Simulation summary

| crystal | symmetry | case | method | remark | result | expt. |
|---|---|---|---|---|---|---|
| O3Tb2 | P-3m1 | - | GGA-PBEsol | - | length of lattice vector a 3.668 Å; c lattice constant 5.765 Å; density 9.041 g cm⁻³; average nearest-neighbour interatomic distance 2.275 Å | O3Tb2 (cubic, Ia-3): density 7.81 g/cm³ |
| Nb3O6Zr | R-3 | - | HSE06 hybrid DFT | - | length of lattice vector a 8.149 Å; c lattice constant 14.50 Å; density 5.568 g cm⁻³; average nearest-neighbour interatomic distance 2.045 Å | - |
| AlIn5P3Sb3 | Amm2 | +2.4% uniaxial strain along [010] | r2SCAN meta-GGA | - | length of lattice vector a 17.92 Å; cell parameter along the b axis 5.775 Å; c lattice constant 5.703 Å; density 5.963 g cm⁻³; average nearest-neighbour interatomic distance 2.710 Å; minimum distance from P to its nearest neighbors 2.566 Å | - |
| Pd5V | Cmmm | -2.4% biaxial strain in the (100) plane | r2SCAN meta-GGA | - | length of lattice vector a 4.006 Å; cell parameter along the b axis 11.38 Å; c lattice constant 3.806 Å; density 11.16 g cm⁻³; average nearest-neighbour interatomic distance 2.654 Å; minimum distance from V to its nearest neighbors 2.653 Å | - |
| Al7P2As3Sb2 | Cm | - | r2SCAN meta-GGA | - | length of lattice vector a 29.13 Å; cell parameter along the b axis 4.072 Å; c lattice constant 5.747 Å; density 3.573 g cm⁻³; average nearest-neighbour interatomic distance 2.452 Å; angle β between the conventional lattice vectors a and c 101.4 degrees | - |
| Ca2Ni6SnC | R-3m | -2.4% biaxial strain in the (0001) plane | r2SCAN meta-GGA | - | length of lattice vector a 5.217 Å; c lattice constant 18.62 Å; density 6.392 g cm⁻³; average nearest-neighbour interatomic distance 2.125 Å; minimum distance from C to its nearest neighbors 1.865 Å; longest C bond length in the first coordination shell 1.865 Å | - |
| CaCu5-type Co5Y | - | - | GGA-PBEsol | - | length of lattice vector a 4.829 Å; c lattice constant 3.891 Å; density 8.105 g cm⁻³; average nearest-neighbour interatomic distance 2.459 Å; minimum distance from Co to its nearest neighbors 2.393 Å; longest Co bond length in the first coordination shell 2.415 Å | a = 4.947, c = 3.976 Å (CaCu5 type, powder, 293 K, graphical interpolation, not corrected for refraction, X-ray diffraction), density 7.618 g/cm³ (CaCu5 type, X-ray density) |
| IrCuO4 | Cmmm | - | r2SCAN meta-GGA | - | length of lattice vector a 6.247 Å; cell parameter along the b axis 6.339 Å; c lattice constant 3.100 Å; density 8.649 g cm⁻³; average nearest-neighbour interatomic distance 1.902 Å | - |
| wurtz-kesterite Li2S4SnZn | - | - | r2SCAN meta-GGA | - | length of lattice vector a 6.388 Å; cell parameter along the b axis 6.728 Å; c lattice constant 10.20 Å; density 3.168 g cm⁻³; average nearest-neighbour interatomic distance 2.368 Å; angle β between the conventional lattice vectors a and c 128.7 degrees | Li2S4SnZn (phase not stated): density 3.173 g/cm³ (calculated from X-ray cell) |
| As2C2F12N2Te4 | P2_1/c | at 4 GPa | r²SCAN+D3(BJ) | - | length of lattice vector a 5.947 Å; cell parameter along the b axis 9.960 Å; c lattice constant 12.53 Å; density 4.500 g cm⁻³; average nearest-neighbour interatomic distance 1.795 Å; minimum distance from C to its nearest neighbors 1.155 Å | - |
| PtSi4Ti2Zr | Pm | +1.6% biaxial strain in the (001) plane | r2SCAN meta-GGA | - | length of lattice vector a 4.984 Å; cell parameter along the b axis 3.752 Å; c lattice constant 6.941 Å; density 6.325 g cm⁻³; average nearest-neighbour interatomic distance 2.488 Å; minimum distance from Ti to its nearest neighbors 2.551 Å | - |
| CuLaPdZn | R3m | -1.5% biaxial strain in the (0001) plane | r2SCAN meta-GGA | - | length of lattice vector a 4.294 Å; c lattice constant 14.87 Å; density 7.853 g cm⁻³; average nearest-neighbour interatomic distance 2.655 Å; minimum distance from Pd to its nearest neighbors 2.563 Å; longest Pd bond length in the first coordination shell 3.116 Å | - |
| TaTiPtSe6 | Cm | - | r²SCAN+rVV10 | - | length of lattice vector a 13.60 Å; cell parameter along the b axis 3.597 Å; c lattice constant 8.715 Å; density 7.333 g cm⁻³; average nearest-neighbour interatomic distance 2.522 Å; angle β between the conventional lattice vectors a and c 107.5 degrees | - |
| cubic Na3SbSe4 | I-43m | at 1.5 GPa | GGA-PBEsol | - | length of lattice vector a 7.258 Å; density 4.401 g cm⁻³; average nearest-neighbour interatomic distance 2.684 Å; minimum distance from Na to its nearest neighbors 2.990 Å; longest Na bond length in the first coordination shell 2.990 Å; change in cell volume -5.582 % | Na3SbSe4 (cubic, I-43m) at ambient pressure: a = 7.501 Å (synchrotron powder XRD) |
| AlMn | P4/mmm | - | GGA-PBEsol | not the ground state | length of lattice vector a 2.790 Å; c lattice constant 3.193 Å; density 5.473 g cm⁻³; average nearest-neighbour interatomic distance 2.538 Å; minimum distance from Al to its nearest neighbors 2.538 Å; longest Al bond length in the first coordination shell 2.790 Å | a = 2.773, c = 3.608 Å (powder, synchrotron X-ray diffraction); AlMn (τ (L1_0), P4/mmm): density 5.2 g/cm³ |
| FeGePrSi | Amm2 | - | GGA-PBEsol | - | length of lattice vector a 4.036 Å; cell parameter along the b axis 4.033 Å; c lattice constant 16.77 Å; density 7.238 g cm⁻³; average nearest-neighbour interatomic distance 2.498 Å; minimum distance from Fe to its nearest neighbors 2.254 Å | - |
| purple plague (AuAl2) | Fm-3m | +1% biaxial strain in the (111) plane | r2SCAN meta-GGA | - | length of lattice vector a 6.027 Å; density 7.614 g cm⁻³; average nearest-neighbour interatomic distance 2.599 Å; minimum distance from Au to its nearest neighbors 2.599 Å; longest Au bond length in the first coordination shell 2.613 Å; perpendicular strain ε⊥ along the (111) normal -0.911 % | unstrained AuAl2 (C1 (fluorite or antifluorite type), Fm-3m): a = 5.99 Å; unstrained AuAl2 (C1, Fm-3m): density 7.5 g/cm³ |
| Ga4SiSr2Zn3 | P-4m2 | - | r2SCAN meta-GGA | - | length of lattice vector a 4.320 Å; c lattice constant 10.75 Å; density 5.613 g cm⁻³; average nearest-neighbour interatomic distance 2.705 Å | - |
| PbSSe3Zn3 | Pmm2 | +1.5% uniaxial strain along [010] | HSE06 hybrid DFT | - | length of lattice vector a 4.055 Å; cell parameter along the b axis 8.986 Å; c lattice constant 5.627 Å; density 5.444 g cm⁻³; average nearest-neighbour interatomic distance 2.505 Å; minimum distance from Zn to its nearest neighbors 2.401 Å | - |
| AlCdGaS2Te2 | C2 | - | r2SCAN meta-GGA | - | length of lattice vector a 8.250 Å; cell parameter along the b axis 10.82 Å; c lattice constant 5.858 Å; density 4.521 g cm⁻³; average nearest-neighbour interatomic distance 2.422 Å; angle β between the conventional lattice vectors a and c 132.1 degrees | - |
| InGa3Al3As7 | R3m | -1.5% biaxial strain in the (0001) plane | HSE06 hybrid DFT | - | length of lattice vector a 3.998 Å; c lattice constant 70.26 Å; density 4.760 g cm⁻³; average nearest-neighbour interatomic distance 2.458 Å; minimum distance from In to its nearest neighbors 2.548 Å; longest In bond length in the first coordination shell 2.628 Å | - |
| Pt2S5SeTi | P3m1 | -1% biaxial strain in the (0001) plane | r²SCAN+D3(BJ) | - | length of lattice vector a 3.491 Å; c lattice constant 16.43 Å; density 6.486 g cm⁻³; average nearest-neighbour interatomic distance 2.404 Å; minimum distance from Ti to its nearest neighbors 2.414 Å; longest Ti bond length in the first coordination shell 2.560 Å | - |
| SbSe3Te | P2_1/m | at 3 GPa | r2SCAN meta-GGA | doubtful: the cell's symmetry or starting geometry may have kept it from a lower structure | length of lattice vector a 6.093 Å; cell parameter along the b axis 4.218 Å; c lattice constant 10.87 Å; density 5.828 g cm⁻³; average nearest-neighbour interatomic distance 2.626 Å; minimum distance from Se to its nearest neighbors 2.455 Å | - |
| chalcopyrite P2SnZn | - | +2% biaxial strain in the (001) plane | HSE06 hybrid DFT | - | length of lattice vector a 5.779 Å; c lattice constant 11.12 Å; density 4.400 g cm⁻³; average nearest-neighbour interatomic distance 2.446 Å; minimum distance from Sn to its nearest neighbors 2.525 Å; longest Sn bond length in the first coordination shell 2.525 Å | unstrained P2SnZn (I-42d): a = 5.65, c = 11.3 Å; unstrained P2SnZn (chalcopyrite, I-42d): density 4.527 g/cm³ (X-ray) |
| MoNb3W4 | I4/mmm | - | r2SCAN meta-GGA | - | length of lattice vector a 4.536 Å; c lattice constant 25.74 Å; density 13.92 g cm⁻³; average nearest-neighbour interatomic distance 2.773 Å; minimum distance from Nb to its nearest neighbors 2.762 Å; longest Nb bond length in the first coordination shell 2.800 Å | - |
| Ga2NbV2 | P4/mbm | -1.6% uniaxial strain along [110] | r2SCAN meta-GGA | - | length of lattice vector a 6.743 Å; c lattice constant 3.252 Å; density 7.507 g cm⁻³; average nearest-neighbour interatomic distance 2.493 Å; minimum distance from Nb to its nearest neighbors 2.645 Å; longest Nb bond length in the first coordination shell 3.252 Å | - |
| C12H8N2Te4 | P-1 | at 1 GPa | r²SCAN+D3(BJ) | - | length of lattice vector a 3.406 Å; cell parameter along the b axis 8.934 Å; c lattice constant 10.75 Å; density 3.595 g cm⁻³; average nearest-neighbour interatomic distance 1.346 Å; minimum distance from Te to its nearest neighbors 1.718 Å | - |
| monoclinic Pt3Si | - | -1% biaxial strain in the (100) plane | r2SCAN meta-GGA | - | length of lattice vector a 7.703 Å; cell parameter along the b axis 7.782 Å; c lattice constant 5.335 Å; density 17.25 g cm⁻³; average nearest-neighbour interatomic distance 2.377 Å; minimum distance from Si to its nearest neighbors 2.333 Å | Pt3Si (C2/m): a = 7.724, b = 7.767, c = 5.39 Å (on the paper's own axes); unstrained Pt3Si (α, low-temperature, GePt3 type, C2/m): density 17.56 g/cm³ |
| AgAl2LiSe8Sn2 | Imm2 | +1.5% uniaxial strain along [001] | r2SCAN meta-GGA | - | length of lattice vector a 7.603 Å; cell parameter along the b axis 7.867 Å; c lattice constant 11.11 Å; density 5.188 g cm⁻³; average nearest-neighbour interatomic distance 2.584 Å; minimum distance from Ag to its nearest neighbors 2.555 Å | - |
| F6NaRe | Fm-3m | - | GGA-PBEsol | - | length of lattice vector a 8.363 Å; density 3.670 g cm⁻³; average nearest-neighbour interatomic distance 1.949 Å | a = 8.18 Å (powder X-ray diffraction) |
| CoTa7 | Pm-3 | - | r2SCAN meta-GGA | - | length of lattice vector a 5.176 Å; density 15.88 g cm⁻³; average nearest-neighbour interatomic distance 2.638 Å; minimum distance from Co to its nearest neighbors 2.885 Å; longest Co bond length in the first coordination shell 2.885 Å | - |
| AlMn2Ti | P4/mmm | - | GGA-PBEsol | - | length of lattice vector a 4.073 Å; c lattice constant 3.068 Å; density 6.028 g cm⁻³; average nearest-neighbour interatomic distance 2.549 Å | - |